Compound	Space group	System	Theory	Result	experiment
monoclinic Cs₂PbSn₂Te₄(010) surface	No. 12	8.8 Å thin film	r2SCAN	surface formation energy 0.24 J/m^2	-
L10 FeNi	P4/mmm	-	PBEsol	volume 10.9 Å^3/atom	volume 11.49 Å³/atom (diffraction)
AgPd₂Sc₄	-	(0001)-oriented film, thickness t ≈ 15 Å (ordered-cell indices)	PBEsol	lattice constant a 4.639 Å; average nearest-neighbor distance ⟨dNN⟩ 2.774 Å; thickness t measured between outermost atomic centres 13.06 Å	-
hexagonal Bi₅La₃Mg	No. 193	bismuth-site germanium (8-fold site), 1 in every 20 substituted	SevenNet-0 (machine-learned potential)	ΔE_sub 0.44 eV	-